Computed values

Calculations on SrLi2S2 in P-3m1 with vdW-DF3-opt2 yield an average volume per atom of 20.1 Å^3/atom.

With PBEsol+D3(BJ), we obtain for GaAlP2 in P-4m2 (-1.5% uniaxial deformation along [100]) an average volume per atom of 19.9 Å^3/atom.

With PET-OMAD-S (machine-learned potential), we obtain for Mg2Zn2SSe3 in P3m1 an average volume per atom of 23.3 Å^3/atom.

With rev-vdW-DF2, we obtain for rock-salt InSe an average volume per atom of 25.5 Å^3/atom.

With AM05, we obtain for Pd in R-3m an average volume per atom of 14.5 Å^3/atom. Measurements on Pd (Fm-3m) find a volume of 14.75 Å³/atom (diffraction).

With HSEsol, we obtain for BaMgGa3 in F222 an average volume per atom of 23.0 Å^3/atom.

Calculations on Mg4PdGa in I422 with PBEsol yield an average volume per atom of 19.0 Å^3/atom.

With r2SCAN, we obtain for Ga5AlNP5 in Cm an average volume per atom of 18.7 Å^3/atom.

Calculations on NbW2S4 in C2/m with r²SCAN+D3(BJ) yield an average volume per atom of 16.4 Å^3/atom.

Calculations on CaI2 in R-3m with r²SCAN+D4 yield an average volume per atom of 41.4 Å^3/atom.

Calculations on Y2Pt2In in Immm with mBEEF yield an average volume per atom of 21.8 Å^3/atom.

Calculations on SeS in P1 ((010) biaxial strain, ε = +1.5%) with rVV10 (remark: doubtful: it relaxed to a cell whose proportions differ from the given one's by over 8%) yield an average volume per atom of 25.5 Å^3/atom.

With r2SCAN, we obtain for ZrTaMn2 in Cmmm an average volume per atom of 15.1 Å^3/atom.

With rev-vdW-DF2, we obtain for Ag2CdTiS2Te2 in Fmm2 an average volume per atom of 28.0 Å^3/atom.

With PBEsol, we obtain for scheelite-type BaWO4 in I41/a an average volume per atom of 16.4 Å^3/atom.

Calculations on Ni4GaAlSn2 in Pmmm with MACE-MPA-0 (machine-learned potential) yield an average volume per atom of 14.2 Å^3/atom.

With SevenNet-0 (machine-learned potential), we obtain for ZnS in P63mc ((0001) biaxial strain, ε = +2%) an average volume per atom of 20.8 Å^3/atom. As measured, unstrained ZnS (16-layer polytype, P63mc) has a volume of 19.78 Å³/atom (diffraction).

With PET-OMat-S (machine-learned potential), we obtain for CdZn3Se2Te2 in R3m (+1.5% uniaxial deformation along [11-20]) an average volume per atom of 28.3 Å^3/atom.

With r2SCAN, we obtain for Ca2PdCuN2 in Pmmm an average volume per atom of 15.9 Å^3/atom.

Calculations on ScPdAg in Fmm2 with SevenNet-l3i5 (machine-learned potential) yield an average volume per atom of 18.2 Å^3/atom.

With HSE06, we obtain for FeRh2In in P4/mmm (external pressure of 6 GPa) an average volume per atom of 14.6 Å^3/atom.

With SevenNet-l3i5 (machine-learned potential), we obtain for A15 Ti3Ir an average volume per atom of 15.8 Å^3/atom. In the lab, it shows a volume of 15.64 Å³/atom (diffraction).

With r²SCAN+rVV10, we obtain for TiMo5Al2C4 in P3m1 an average volume per atom of 12.3 Å^3/atom.

With r²SCAN+rVV10, we obtain for K2GaScO4 in P2/m an average volume per atom of 12.7 Å^3/atom.

With PET-OMAD-S (machine-learned potential), we obtain for Pb5SSe2Te2 in R3m an average volume per atom of 29.8 Å^3/atom.

Calculations on K2Rb2SeTe in R3m with mBEEF yield an average volume per atom of 45.3 Å^3/atom.

With PET-OMat-S (machine-learned potential), we obtain for Mg4S3Te in Cm an average volume per atom of 25.6 Å^3/atom.

Calculations on B19 TiAu in Pmma (-1% biaxial strain in the (100) plane) with EAM (force field) yield an average volume per atom of 17.7 Å^3/atom. Experiment gives unstrained TiAu (Pm-3m) a volume of 17.23 Å³/atom (diffraction).

With r²SCAN+rVV10, we obtain for alpha-SnS in Pnma an average volume per atom of 24.6 Å^3/atom. When it is measured, the volume is 24.31 Å³/atom (diffraction).

Calculations on In3NAsSb in Cm with r2SCAN yield an average volume per atom of 25.8 Å^3/atom.

With PBEsol, we obtain for BaPt2In2 in I4/mmm (at 3 GPa) an average volume per atom of 22.9 Å^3/atom.

With LDA, we obtain for NiPS in P3m1 an average volume per atom of 13.3 Å^3/atom. Experiment gives NiPS (P213) a volume of 14.16 Å³/atom (diffraction).